{"formula": "Cs3AuI2", "sg": "I4/mmm", "xc": "N12", "electron effective mass m* [m0]": 0.58}
{"formula": "Cs2HfCl4Br2", "sg": "C2/m", "case": "+3% biaxial strain in the (100) plane, other dimensions held", "xc": "vdW-DF3-opt1", "ΔE vs. the undeformed cell [meV per atom]": 6.179, "avg. in-plane stress (+ = tension) [GPa]": 0.989}
{"formula": "Mg4InGaSb2N8", "sg": "Pm, #6", "xc": "r²SCAN+D3(BJ)", "theoretical energy gap [eV]": 1.7}
{"formula": "Hf3TiRh4As4", "sg": "P-43m, #215", "xc": "PET-OMat-S (machine-learned potential)", "enthalpy of formation [eV per atom]": -0.9}
{"formula": "TaRuSi", "sg": "Cmcm, #63", "xc": "r²SCAN", "enthalpy of formation [eV per atom]": -0.6}
{"formula": "Mn (manganese metal)", "sg": "R-3m, #166", "xc": "HSE06", "average volume per atom [Å^3/atom]": 10, "lab value": "Mn (I-43m): volume = 12.20 Å³/atom (diffraction)"}
{"formula": "Ga7N2P5", "sg": "R3m, #160", "xc": "SevenNet-l3i5 (machine-learned potential)", "average volume per atom [Å^3/atom]": 18}
{"formula": "CaAl2La", "sg": "Fm-3m, #225", "xc": "OFR2", "N(E) within ~0.2 eV of EF [states/eV per atom]": 0.695, "mean magnitude of the group velocity on the Fermi surface [10⁵ m/s]": 4.777}